DFT results

Task: estimate the MACE-MPA-0 (machine-learned potential) result for GaAl2P3 in P3m1, trigonal.
Answer: lowest zone-center optical phonon frequency (negative if imaginary) 82.70 cm^-1

Q: What does GGA-PBE give for an ultrathin sheet of MoS2?
A: The ionization potential (IP) is 5.94 eV.

Task: estimate the optB88-vdW result for Sc2GaAlN4 in Pmm2, orthorhombic.
Answer: calculated min. direct gap 1.834 eV

Q: What does GGA-PBEsol give for PbTaTe3 in P63/mmc, hexagonal (under 3 GPa)?
A: The near-Fermi-level density of states (DOS, window half-width ≈ 0.2 eV) is 0.552 states/eV per atom.

Task: estimate the rev-vdW-DF2 result for Ge8SSe7 in Pm (-2.4% uniaxial strain along [010]).
Answer: strain energy 2.303 meV atom⁻¹ and axial stress under uniaxial loading (tensile positive) -1.296 GPa

Task: estimate the r²SCAN result for MnCoGeO4 in C2/m, monoclinic.
Answer: magnetic moment per atom 0.00 μ_B/atom

Q: What does GGA-PBE give for AgMo3 in Pm-3m (remark: without LO-TO splitting)?
A: The highest-frequency Γ mode without LO–TO splitting is 225 cm^-1.

Task: estimate the GGA-PBEsol result for Ti4AlGeC2 in P-6m2, hexagonal ((0001) biaxial strain, ε∥ = +2.4%, ε⊥ = 0).
Answer: near-Fermi-level density of states (DOS, window half-width ≈ 0.2 eV) 0.395 states/eV per atom

Task: estimate the PBE+U result for CoMnFeO4 in C2/c, monoclinic.
Answer: largest single-site spin moment (m_max) 4.290 Bohr magnetons

Q: What does LDA give for InP (biaxially strained by -3% in the (001) plane)?
A: The strain energy is 14.02 meV atom⁻¹ and the average of the two in-plane principal stresses (tension taken as positive) is -3.099 GPa.

Q: What does r²SCAN+rVV10 give for Mo6PtAl in Pm-3, cubic (remark: doubtful)?
A: The near-Fermi-level density of states (DOS, window half-width ≈ 0.2 eV) is 0.565 states/eV per atom.

Task: estimate the LDA result for TiSiO4 in P-421m, tetragonal.
Answer: CBM effective mass 1.95 mₑ

Q: What does GGA-PBEsol give for SnSi5C6 in P3m1, trigonal?
A: The a-axis length is 3.159 Å, the unit-cell parameter c is 15.58 Å, the density ρ is 4.083 g/cc, the average nearest-neighbor distance is 1.899 Å, the shortest bond length from C to its first coordination sphere is 1.843 Å and the largest C–ligand distance in the first coordination shell is 2.047 Å.

Task: estimate the GGA-PBE result for Cd2SSe in R3m (R3m order with 38% unlike pairs).
Answer: density ρ 4.996 g/cc, average nearest-neighbor distance 2.603 Å, a-axis length 4.288 Å and unit-cell parameter c 84.12 Å

Task: estimate the PBE+D3(BJ) result for NdOI in P4/nmm, tetragonal (under 4 GPa).
Answer: a-axis length 4.014 Å, unit-cell parameter c 8.097 Å, density ρ 7.308 g/cc, average nearest-neighbor distance 2.643 Å, shortest bond length from O to its first coordination sphere 2.307 Å and largest O–ligand distance in the first coordination shell 2.307 Å
As measured, NdOI (P4/nmm) at ambient pressure has a = 4.051, c = 9.172 Å.

Task: estimate the LDA result for CdZnSn2O6 in R3, rhombohedral.
Answer: enthalpy of formation -1.81 eV per atom